DFT results

When RuHf₂N (space group No. 71) is calculated with HSE06 hybrid DFT (remark: without LO-TO splitting), the highest zone-center phonon frequency is 718 cm-1.
We ran DFT (PBEsol) on NiFe₃Mn₄ (space group No. 123) and found that its lowest optical phonon at the zone centre (negative if imaginary) is 123.4 cm⁻¹.
We ran WC on Hf3CO2 (space group I4/mmm) and found that its density of states within about 0.2 eV of the Fermi level is 0.364 states/eV per atom.
When AlAuPd₂ (space group No. 123) is calculated with LAK, the volume is 16.2 Å³/atom.
In the lab, GaAs (F-43m) shows a volume of 22.59 Å³/atom (diffraction). We ran r2SCAN meta-GGA on zincblende gallium arsenide (space group No. 216) and found that its volume is 22.8 Å³/atom.
When Co₄NbTa₃Ge₄ (space group No. 215) (+0.5% [110] uniaxial strain) is calculated with r2SCAN meta-GGA, the lowest optical phonon at the zone centre (negative if imaginary) is 120.0 cm⁻¹.
When AuNaLi₂O (space group No. 123) is calculated with HSE06 hybrid DFT, the volume is 14.7 Å³/atom.
When La₃As₂Te (space group No. 71) is calculated with HSE06 hybrid DFT (remark: without LO-TO splitting), the highest zone-center phonon frequency is 174 cm-1.